DFT results

CdGeO3 in R-3c
functional: DFT (PBEsol)
calculated smallest direct gap: 1.082 eV

Mo2O2ICl7 in P1, (100) biaxial strain, ε = -1.5%
functional: hybrid DFT (HSE06)
calculated smallest direct gap: 1.220 eV

AlB2N3 in Cm
functional: rev-vdW-DF2
calculated smallest direct gap: 3.009 eV

HfSnPtSe6 in R3
functional: HSE12
calculated smallest direct gap: 2.232 eV

Cd5Se4Te in R3m
functional: MS2
calculated smallest direct gap: 0.318 eV
observed: CdSe0.8Te0.2 (alloy, P63mc): band gap 1.56 eV (film, optical absorption)

C10H8N2 in P21/c
functional: RS-DDH
calculated smallest direct gap: 5.801 eV

scheelite-type LaAsO4, at the lattice parameters of LaSbO4
functional: hybrid DFT (HSE06)
calculated smallest direct gap: 5.862 eV

GaAl4SbAs4 in Imm2
functional: DD-RSH-CAM
calculated smallest direct gap: 1.492 eV

La2Sn2O7 pyrochlore, uniaxially strained by -1.5% along [110]
functional: HSEsol
calculated smallest direct gap: 4.405 eV
observed: unstrained La2Sn2O7 (cubic, Fd-3m): optical gap 3.93 eV (hydrothermal powder, 13 nm crystallites, from absorption edge, UV-vis diffuse reflectance)

O in Cmcm
functional: DD-RSH-CAM
calculated smallest direct gap: 2.519 eV

RbLiH2Br2Cl2 in C2
functional: hybrid DFT (HSE06)
calculated smallest direct gap: 5.652 eV
hole mass (harmonic mean over directions): 1.727 m_e

K2CAs2 in I4/mmm
functional: TASK
calculated smallest direct gap: 2.424 eV

Sc2In2GaN5 in R3m
functional: DD-r2SCANH
calculated smallest direct gap: 2.555 eV

La3Ag3Sb4 in I-43d, at the lattice parameters of La3Au3Sb4
functional: hybrid DFT (HSE06)
calculated smallest direct gap: 0.915 eV

Rb2SrCaAsP in Pm, uniaxially strained by -1.5% along [100]
functional: PBE0
calculated smallest direct gap: 2.673 eV

La3CuZrS7 in P63
functional: DFT (PBEsol)
calculated smallest direct gap: 1.913 eV

Mg3Cd2ZnSe6 in P3m1, at the lattice parameters of Mg3Cd2ZnS6
functional: hybrid DFT (HSE06)
calculated smallest direct gap: 2.458 eV

Sc4TeSe5 in C2
functional: hybrid DFT (HSE06)
calculated smallest direct gap: 1.738 eV
median energy of the optical transitions: 4.205 eV

thoreaulite (Ta2SnO6), at a pressure of 20 GPa
functional: DFT (PBEsol)
calculated smallest direct gap: 1.496 eV

C17H10N5O8Se4 in P-1
functional: DD-r2SCANH
remark: doubtful: the k-mesh, or the interpolation on it, may be too coarse
calculated smallest direct gap: 1.582 eV

C10H6Cl2N2O4 in P-1, (001) biaxial strain, ε∥ = +2%, ε⊥ = 0
functional: HSE06+D3(BJ)
calculated smallest direct gap: 2.470 eV
energy relative to the unstrained cell: 0.567 meV/atom
mean in-plane stress, positive in tension: 0.355 GPa

Ga2SiSe in I-42d
functional: SCAN0
calculated smallest direct gap: 2.627 eV
median energy of the optical transitions: 5.232 eV

KAsS3 in Immm
functional: hybrid DFT (HSE06)
calculated smallest direct gap: 2.459 eV

MgGeO3 ilmenite
functional: DFT (PBEsol)
calculated smallest direct gap: 4.069 eV
observed: MgGeO3 (Pbca): optical gap 5.68 eV (polycrystal, 295 K, diffuse reflectance)

InGa3Al2N6 in C222, (001) biaxial strain, ε∥ = -3%, ε⊥ = 0
functional: hybrid DFT (HSE06)
calculated smallest direct gap: 3.401 eV

Bi2InS4I in C2/m, (001) biaxial strain, ε∥ = +3%, ε⊥ = 0
functional: WC
calculated smallest direct gap: 1.037 eV

Sc5Ga3N8 in C222
functional: hybrid DFT (HSE06)
calculated smallest direct gap: 2.226 eV
energy relative to the P2/m order: 8.889 meV/atom

N in R-3c, at a pressure of 1 GPa
functional: HSE06+D3
calculated smallest direct gap: 9.203 eV
observed: N2 (Pa-3): optical gap 8.5 eV (film, 6 K, VUV absorption)

dimorphite (As4S3) in Pnma, +1% biaxial strain in the (001) plane, other dimensions held
functional: HSE06+D3
calculated smallest direct gap: 3.012 eV
energy relative to the unstrained cell: 0.149 meV/atom
mean in-plane stress, positive in tension: 0.123 GPa

ScAl3C3 in P63/mmc
functional: HSE12s
calculated smallest direct gap: 2.389 eV
hole mass (harmonic mean over directions): 0.328 m_e

Pb3MgTeSSe2 in C2/m
functional: DFT (PBEsol)
calculated smallest direct gap: 0.598 eV

wurtzite BeO in P63mc, +1.8% shear strain between [11-20] and [1-100]
functional: DFT (PBEsol)
calculated smallest direct gap: 7.569 eV
observed: unstrained BeO (wurtzite, P63mc): band gap 10.6 eV